At the PBE level, ScLuSe3 [R-3c] shows a calculated density of 5.583 g/cm3, an average distance from each atom to its closest neighbor of 2.604 Å, a cell length a of 7.179 Å, a c lattice constant of 18.27 Å and an average nearest-neighbor distance at the 3-coordinate Se site of 2.700 Å. At the PBEsol level, YIn2AlN4 [I4/mmm] (remark: doubtful: the gap is so narrow that the bands may be inverted) shows an electron band mass of 0.10 m₀. At the SCAN level, monoclinic PtAuSi2 (platinum gold silicide) [#11] (remark: doubtful: it includes the strain energy of another functional's geometry) shows an E_form of -0.36 eV per atom. According to MACE-MPA-0 (machine-learned potential), hexagonal HfMoN2 (hafnium molybdenum nitride) [#187] ((10-10) plane strained biaxially by +0.8%) has a mean atomic volume of 11.1 Å3/atom. At the SevenNet-l3i5 (machine-learned potential) level, monoclinic ordered SnS0.25Te0.75 [#6] shows an E_form of -0.31 eV per atom. At the MACE-MPA-0 (machine-learned potential) level, rhombohedral CdCuO2 (cadmium copper oxide) [#160] shows a mean atomic volume of 14.2 Å3/atom. According to LDA, an isolated sheet of bismuth trisulfide (Bi2S3) (uniaxial Δa/a_0 = +6% at fixed transverse dimensions, with a the shortest lattice vector) (remark: doubtful) has a hole effective mass m_h* harmonically averaged over directions of 0.640 m₀. According to PET-OMAD-S+D3(BJ) (machine-learned potential), rhombohedral SbInSe2Te [#160] has a bulk modulus K of 51 GPa. At the PBEsol level, orthorhombic NaAgH2O2 [#18] ([100] axis strained uniaxially by +2%) shows a mean atomic volume of 10.7 Å3/atom. According to r2SCAN+D4, In3GaSe4 [P3m1] (-1% biaxial strain in the (0001) plane) has an electron band mass of 0.12 m₀. According to r2SCAN+D3(BJ), fluorite calcium difluoride has a calculated E_gap of 8.06 eV. When it is measured, the band gap is 12.0 eV (fluorite). At the PET-OMAD-S+D3(BJ) (machine-learned potential) level, HfZrS2Se2 [P-3m1] (-2% biaxial strain in the (0001) plane) (remark: without LO-TO splitting) shows an ω_max(Γ) of 332 cm^-1. At the PBEsol level, orthorhombic V3B4 (vanadium boride) [#71] ((001) plane strained biaxially by +1.6%) shows a mean atomic volume of 8.6 Å3/atom. Experiment gives unstrained V3B4 (Immm) a volume of 8.52 Å³/atom (diffraction). According to rev-vdW-DF2, tetragonal Rh2Au2CS [#99] has a mean atomic volume of 15.9 Å3/atom. At the PET-OMat-S (machine-learned potential) level, In2AlGaSb4 [Pm] shows an E_form of -0.11 eV per atom. According to PBE, tetragonal ordered Hf0.75Ti0.25O2 [#115] has a calculated minimum direct band gap of 2.347 eV. At the r²SCAN level, trigonal Ti3Nb3Al2C4 (titanium niobium aluminum carbide) [#164] ((0001) plane strained biaxially by +1%) shows a mean atomic volume of 13.3 Å3/atom. According to PBE+D3(BJ), rhombohedral Bi2SeTe2 [#160] has an E_form of -0.27 eV per atom. In the lab, Bi2SeTe2 (R-3m) shows a formation enthalpy of -102 kJ/mol (at 298 K, by electromotive force measurements). At the PBEsol level, monoclinic ordered MgS0.5Se0.5 [#8] shows a hole effective mass m_h* harmonically averaged over directions of 0.637 m₀. According to PBE, trigonal intermetallic MnNi2 [#164] has a Debye temperature (elastic) of 519.9 K. At the r²SCAN level, WO3 [P4/nmm] (-1% biaxial strain in the (100) plane) shows a ΔE vs. the undeformed cell of 2.160 meV/atom and a mean biaxial stress (tension positive) of -2.526 GPa. According to r²SCAN, B1 lanthanum monoarsenide ((001) plane strained biaxially by -3.6%) has a ΔE vs. the undeformed cell of 49.10 meV/atom and a mean biaxial stress (tension positive) of -7.958 GPa. According to r²SCAN, dyscrasite (Ag3Sb) [#25] ([100] axis strained uniaxially by +1.6%) has a distance from Sb to its farthest first-shell neighbor of 3.240 Å and an average lateral strain of -0.638 %. At the HSE03 level, monoclinic CeSnO4 (cerium tin oxide) [#15] shows a calculated minimum direct band gap of 3.332 eV. At the RPBE level, 4H-germanium ((0001) plane strained biaxially by +1.2%) shows a mean atomic volume of 25.0 Å3/atom. As measured, unstrained Ge (Fd-3m) has a volume of 22.64 Å³/atom (298 K, diffraction). At the PET-OMat-S (machine-learned potential) level, rhombohedral LaSb2FeO6 [#146] (remark: doubtful: it relaxed to a cell whose proportions differ from the given one's by over 8%) shows a G_VRH of 18.52 GPa, an isotropic Young's modulus in the Voigt–Reuss–Hill (VRH) scheme of 50.47 GPa, an elastic stiffness c11 of 115.5 GPa, an elastic stiffness c12 of 70.71 GPa, an elastic stiffness c13 of 38.12 GPa and an elastic stiffness c33 of 66.93 GPa. According to r²SCAN, monoclinic SnSi11 (tin silicide) [#8] (under 6 GPa) has a cell length a of 10.63 Å, a b-axis lattice constant of 3.804 Å, a c lattice constant of 12.73 Å, a calculated density of 2.759 g/cm3, an average distance from each atom to its closest neighbor of 2.307 Å and a shortest center-to-vertex distance in the Sn coordination polyhedron of 2.476 Å. According to LDA, orthorhombic zinc germanium dinitride (ZnGeN2) [#46] (remark: doubtful: it includes the strain energy of another functional's geometry) has an E_form of 0.02 eV per atom. At the PBE level, rhombohedral calcium carbodiimide (CaCN2) [#166] (+4.5% shear deformation between [0001] and [1-100]) (remark: without LO-TO splitting) shows an ω_max(Γ) of 2048 cm^-1. Experimentally, unstrained CaCN2 (R-3m) has a highest zone-centre phonon of 2031 cm⁻¹ (powder, IR absorption). At the PET-MAD-S 1.6 (machine-learned potential) level, cubic tin(II) selenide (SnSe) [#225] (in the GeSe lattice) shows a G_VRH of 25.97 GPa, an isotropic Young's modulus in the Voigt–Reuss–Hill (VRH) scheme of 72.33 GPa, an elastic stiffness c11 of 267.7 GPa, an elastic stiffness c12 of 34.86 GPa, an elastic stiffness c44 of 2.39 GPa and a Poisson's ratio (Voigt–Reuss–Hill average) of 0.393. When unstrained SnSe (α, Pnma) is measured, the shear modulus is 16 GPa, the Young's modulus is 39 GPa and the Poisson's ratio is 0.22. According to PBE, monoclinic ordered Zr0.5Ti0.5WSi2 [#6] has a mean atomic volume of 15.2 Å3/atom. At the PBE+U level, triclinic Sr3Ti4V2O15 (strontium titanium vanadium oxide) [#1] shows a mean atomic volume of 12.5 Å3/atom.